Band gap: calculated and measured

### Gd3Al5O12 (Ia-3d)
| source | value | notes |
|---|---|---|
| measured | 5.87 eV | optical gap, garnet, UV/vis absorption |
| r²SCAN | 4.81 eV | calculated |
| PBEsol | 3.55 eV | calculated |
| r2SCAN+rVV10 | 4.77 eV | calculated |

### TaIrSn (F-43m)
| source | value | notes |
|---|---|---|
| measured | 2.4 eV | optical gap, diffuse reflectance |
| LDA | 0.91 eV | calculated |
| HSE06 | 1.61 eV | calculated |
| PBEsol | 0.94 eV | calculated |

### SrIrO3 (Pnma)
| source | value | notes |
|---|---|---|
| measured | 0 eV | a metal, no gap |
| HSE06 | 0.00 eV | calculated |

### SrCd2P2 (P-3m1)
| source | value | notes |
|---|---|---|
| measured | 1.29 eV | a direct gap, at 298 K, by photoluminescence, on a powder |
| GW (G0W0@r2SCAN) | 1.50 eV | calculated |
| r²SCAN | 1.22 eV | calculated |
| HSE06 | 1.48 eV | calculated |